Crystal; Space group; System; experiment; Method; Result
GdHg8Zn7PSe8S7; R3m; -; -; r2SCAN+rVV10; volume 24.4 Å³/atom
Hf3CuHgB5; P-3m1; -; -; DFT-r2SCAN; formation energy from the elements -0.77 eV/atom
KH2S3; P-1; -; -; r2SCAN+rVV10; "self-trapping energy E_ST of a hole 0.68 eV; energy of the self-trapped hole level above the valence band maximum 1.77 eV"
PtCa3LiO6; R-3c; -; -; DFT-r2SCAN; total magnetic moment per atom 0.09 Bohr magnetons per atom
AlGaO3; Pna21; -; AlGaO3 (alloy, R-3c): band gap = 6.45 eV (film, XPS energy-loss onset); DFT-HSE06; computed min. direct gap 5.45 eV
ordered Ge0.2Si0.8C; I-4; ion: Cu, by: interstitial, directions: 1; -; a learned potential (on structures that it relaxed and DFT didn't); MLIP migration barrier of interstitial Cu along the lowest-energy path 1.76 eV
Cd7Mg24TlPS31; R3m; -; -; r2SCANh; formation energy from the elements -1.40 eV/atom
AgMgGaSe3; Cm; (31-1) surface; -; r2SCAN+rVV10; surface energy σ 0.54 J/m²
InCuTe2; I-42d; -; band gap = 0.95 eV (chalcopyrite, 298 K), density = 6 g/cm³ (chalcopyrite); HSEsol; "computed min. direct gap 1.05 eV; ρ 6.11 g/cm3"
AcBO3; Pnma; -; -; DFT-r2SCAN; bulk modulus 104 GPa
V2Pt2K2OS7; Pmn21; -; -; r2SCAN+rVV10; bulk modulus 24 GPa
Mo3O8; P21; -; -; r2SCAN+U; "ρ 3.76 g/cm3; formation energy with respect to competing phases 35 meV atom⁻¹"
ordered Sr0.5Ca0.5WO4; P-1; -; -; DFT-HSE06; "computed min. direct gap 6.61 eV; ρ 4.92 g/cm3; formation energy with respect to competing phases 40 meV atom⁻¹"
NiAs2O4; P42/mbc; -; -; r2SCAN+U; volume 13.8 Å³/atom
Sr4Sb2O; Pnma; -; -; HSE06 with spin-orbit coupling; computed E_g 1.57 eV
Cd6K12Te11; P1; -; -; DFT-r2SCAN; "ρ 3.70 g/cm3; formation energy with respect to competing phases 37 meV atom⁻¹; cohesive energy per atom 2.43 eV/atom"
Cu15YSr40O64; I-4m2; -; -; r2SCAN+U; volume 14.3 Å³/atom
HfCu2I6; P-1; (110) slab; -; r2SCAN+rVV10; surface energy σ 0.07 J/m²
cubic Laves phase Co2Y; Fd-3m; no spin; -; DFT-r2SCAN; "modulus of rigidity (G) 47.8 GPa; modulus of elasticity 129 GPa"
MnRe7B16; Pmma; -; -; DFT-r2SCAN; formation energy from the elements -0.42 eV/atom
Al2MgSi10O24; P1; -; -; DFT-PBEsol; volume 21.8 Å³/atom
SnB4O7; Pmn21; -; -; DFT-r2SCAN; formation energy from the elements -2.37 eV/atom
RuMg2Ca2O2; I4/mmm; -; -; r2SCAN+rVV10; "modulus of rigidity (G) 62 GPa; modulus of elasticity 154 GPa"
TiAlTeSe2Cl; P-3m1; -; -; r2SCAN+D4; formation energy from the elements -1.21 eV/atom
Ni4TiAs2; P42/mnm; (221) slab; -; DFT-r2SCAN; surface energy σ 1.45 J/m²
Pt30Rh6Y11Ca; P-3m1; point defect B_i; -; DFT-r2SCAN; "interstitial boron binding energy 3.15 eV; excess volume of the cell with one added B atom over the pristine cell 5.7 Å^3; change in total magnetization of the cell upon insertion of one B atom -1.72 μB"
W3C2; P31m; -; -; DFT-r2SCAN; total magnetic moment per atom 0.00 Bohr magnetons per atom
Al19Ti3Zr2Sc4; Pmmm; (100) slab; -; DFT-r2SCAN; surface energy σ 1.59 J/m²
V3NiO6; Ia-3; (110) slab; -; DFT-r2SCAN; surface energy σ 1.20 J/m²
KBa7Sr7GdO32; P1; -; -; DFT-r2SCAN; ρ 5.06 g/cm3
Mo7TaGe4Si12; P4/mmm; -; -; DFT-r2SCAN; "modulus of rigidity (G) 162 GPa; modulus of elasticity 381 GPa"
ordered ScTe0.5S0.5; R-3m; -; -; DFT-r2SCAN; "ρ 4.87 g/cm3; cohesive energy per atom 5.03 eV/atom; total density of states (TDOS) at E_F 0.389 per eV per atom"